Computed values

| formula | space group | expt. | functional | remark | highest-frequency Γ mode without LO–TO splitting [cm^-1] |
|---|---|---|---|---|---|
| zinc-blende ZnS | F-43m | highest zone-centre phonon = 278 cm⁻¹ (at 16 K, by Raman scattering) | r2SCAN meta-GGA | without LO-TO splitting | 273 |